cubic AuCo$_4$Ta (space group F-43m), in the ferromagnetic phase
functional: DFT (r2SCAN)
DOS near E$_F$ (about ±0.2 eV): 1.032 states/eV per atom
spin polarization ratio near the Fermi energy: -65.87 %
maximum local spin moment: 1.763 Bohr magnetons

Ba2SeH2 (space group I4/mmm), -0.8% uniaxial strain along [100]
functional: WC
calculated smallest direct gap: 1.919 eV

monoclinic ZrCu$_2$Te$_3$ (space group P2$_1$/m)
functional: rVV10
volume: 26.4 Å³ per atom

Pb3Cd2S5 (space group C2/m)
functional: DFT (PBEsol)
volume: 23.3 Å³ per atom

rhombohedral ZnBaGe$_2$O$_6$ (space group R-3)
functional: PBEsol+D3(BJ)+U
hole effective mass (harmonic mean over directions): 1.752 m_e

Cu3Au-type Pt$_3$Ti, uniaxial strain ε = -1% along [001]
functional: DFT (PBEsol)
DOS near E$_F$ (about ±0.2 eV): 0.452 states/eV per atom
average band velocity magnitude at E$_F$: 2.477 10⁵ m/s
strain energy E$_s$: 1.018 meV/atom
uniaxial stress (+ tensile, − compressive): -2.340 GPa

tetragonal Ag$_4$Mg$_2$Ca (space group I4/mmm), fixed BaMg$_2$Ag$_4$ cell
functional: hybrid DFT (HSE06)
remark: doubtful
DOS near E$_F$ (about ±0.2 eV): 0.243 states/eV per atom

B-V2O5 (space group C2/c)
functional: DFT (PBEsol)
volume: 10.1 Å³ per atom
experiment: V2O5 (Pmmn): volume 12.91 Å³/atom (diffraction)

2H-Ge, +1.5% isotropic strain within the (11-20) plane
functional: DFT (r2SCAN)
strain energy E$_s$: 5.217 meV/atom
avg. in-plane stress (+ = tension): 2.487 GPa

rhombohedral Sc$_2$SnTe$_4$ (space group R-3m)
functional: rev-vdW-DF2
density ρ: 5.320 g cm⁻³
nearest-neighbor distance averaged over all atoms: 2.875 Å
lattice parameter a: 4.153 Å
unit-cell parameter c: 45.09 Å
minimum nearest-neighbour distance for Sn: 2.984 Å

tetragonal IrLi$_4$O$_4$ (space group I4/m)
functional: hybrid DFT (HSE06)
remark: not the ground state
magnetic moment per atom: 0.33 μB per atom

monoclinic Mg$_3$Sr$_2$BaO$_6$ (space group C2), strained +1.5% in shear between [100] and [010]
functional: EV93
effective mass of electrons: 0.44 m_e

orthorhombic VPbS$_3$ (space group Cmc2$_1$), fixed BaVS$_3$ cell
functional: DFT (r2SCAN)
magnetic moment per atom: 0.20 μB per atom

orthorhombic ordered Mg$_{0.5}$Zn$_{0.5}$Se (space group Pmc2$_1$)
functional: DFT-LDA
remark: doubtful: it includes the strain energy of another functional's geometry
formation enthalpy: -0.93 eV per atom

monoclinic BiLaSrBaO$_6$ (space group Cm)
functional: DFT (r2SCAN)
volume: 16.6 Å³ per atom

trigonal HgCdBeSe$_3$ (space group P3m1)
functional: DFT (r2SCAN)
volume: 25.1 Å³ per atom